Simulation summary

We ran r²SCAN+rVV10 on Cr1 Lu1 Se3 [R3c, #161] and found that its mean atomic volume is 23 Å³ per atom. We ran r²SCAN on Nd1 S2 Tl1 [Fd3̄m, #227] and found that its static relative permittivity is 22. We ran r²SCAN+U on Mn1 O3 Sn1 [R3c, #161] and found that its ΔHf is -2.0 eV per atom. When Be4 S5 Zn1 [Imm2, #44] (temperature: 300, bands: hse06, carriers: holes, doping: 19) is calculated with AMSET (r²SCAN's bands fitted to HSE06's, with spin-orbit coupling), the AMSET-calculated p-type mobility at 300 K along the axis with the second-highest mobility is 69 cm²/(V s), the POP share of the total hole scattering rate at 300 K (pure crystal) is 81 %, the Fröhlich scattering rate for holes in the pristine material at 300 K is 19.8 per ps, the AMSET electrical conductivity at 300 K for a hole concentration of 10¹⁹ cm⁻³ is 62 S/cm and the AMSET thermopower at 300 K for 10¹⁹ cm⁻³ hole doping is 309 uV/K. We ran r²SCAN+rVV10 on Na3 O1 S3 V1 [R3m, #160] and found that its ρ_calc is 2.47 g/cc, its energy above the lowest-energy combination of other phases is 48 meV per atom and its atomisation energy per atom is 4.07 eV per atom. When Re4OsAl4 [I4/mmm] is calculated with r²SCAN, the magnetic moment is 0.0 Bohr magnetons per atom. We ran r²SCAN+rVV10 on Ga1 Ni1 Zr1 [P6̄2m, #189] and found that its magnetic moment is 0.0 Bohr magnetons per atom. We ran r²SCAN on As1 Br2 Hg2 Rb1 [P4̄m2, #115] and found that its magnetic moment is 0.0 Bohr magnetons per atom. We ran PBE on CaCuGeH [P-6m2] and found that its magnetic moment is 0.0 Bohr magnetons per atom. We ran r²SCAN on Al1 Ca2 Pd2 [C2/c, #15] and found that its calculated energy gap is 0.0 eV. We ran HSE06 on Li2TiTeO6 [Pnn2] and found that its calculated energy gap is 4.2 eV. In experiments on it, the band gap is 3.67 eV. When wolframite-type MgWO4 [P2/c] is calculated with r²SCAN with independent particles and HSE06's gap, where absorption reaches 1 per μm (remark: by direct transitions alone, 0.07 eV above the indirect gap), the absorption onset (α = 1 μm⁻¹) is 4.95 eV. When Al2 B1 La1 Ru2 [P4/mmm, #123] is calculated with r²SCAN+rVV10, the ρ_calc is 6.74 g/cc, the energy above the lowest-energy combination of other phases is -25 meV per atom, the atomisation energy per atom is 5.90 eV per atom and the density of states at the Fermi level is 0.32 per eV per atom. When O1 Pb1 Ra3 [Pm3̄m, #221] is calculated with r²SCAN, the magnetic moment is 0.0 Bohr magnetons per atom. We ran HSE06 on Na1 Te1 [Cmcm, #63] and found that its calculated energy gap is 1.8 eV. We ran r²SCAN on Nb3 S2 Ta2 [I4/mmm, #139] and found that its square root of the Fermi-surface average of v_F² is 4.45 10⁵ m/s and its plasma energy ratio max(ħω_p)/min(ħω_p) is 1.72.